Simulation summary

## Ba2SbSnAs in P21/m
r2SCAN results
formation energy: -1.00 eV per atom

## Cd2OTe in I-42d
r2SCAN results
formation energy: -0.79 eV per atom

## Y2CSe in R3m
PBEsol results
formation energy: -1.17 eV per atom

## barium scandium bismuth nitride Ba2ScBiN6 in P4/mmm, superlattice with 1/1 periodicity
HSE06 results
formation energy: 0.78 eV per atom

## yttrium copper silver oxide Y2CuAgO4 in P-6m2, superlattice with 1/1 periodicity
HSE06 results
formation energy: -2.51 eV per atom

## Pd-Sn compound PdSn4 in Ccce
vdW-DF-cx results
remark: doubtful: it includes the strain energy of another functional's geometry
formation energy: -0.25 eV per atom
experiment: formation enthalpy -135 kJ/mol

## sodium copper zirconium sulfide NaCuZrS3 in Cmcm
PET-OMAD-S (machine-learned potential) results
formation energy: -1.27 eV per atom

## KAlO2 in P63/mmc
RPA@r²SCAN results
formation energy: -2.69 eV per atom
experiment: KAlO2 (Pbca): formation enthalpy -1141 kJ/mol (298 K)

## W3Pb in Pm-3n
optPBE-vdW results
formation energy: 0.85 eV per atom

## HfTiCSi in Pm
PBEsol results
formation energy: -0.76 eV per atom

## CrB-type YGe
AM05 results
remark: doubtful: it includes the strain energy of another functional's geometry
formation energy: -0.95 eV per atom

## Mg-Li-Y compound Mg2LiY in P4/mmm, superlattice with 4/4 periodicity
PBEsol results
formation energy: -0.07 eV per atom

## TaZrInGa in P4mm
PET-OMAD-S (machine-learned potential) results
formation energy: -0.24 eV per atom

## cadmium arsenide CdAs2 in I4_122
optB88-vdW results
formation energy: -0.06 eV per atom
experiment: formation enthalpy -4.2 kcal/mol, or -0.0607 eV/atom (298 K)

## ZrTiMo2Mg2C2 in P3m1, superlattice with 1/1 periodicity
LDA results
remark: doubtful: it includes the strain energy of another functional's geometry
formation energy: -0.28 eV per atom

## Ba-Mg-Cu-In compound BaMg2CuIn in I4mm
PBEsol results
formation energy: -0.15 eV per atom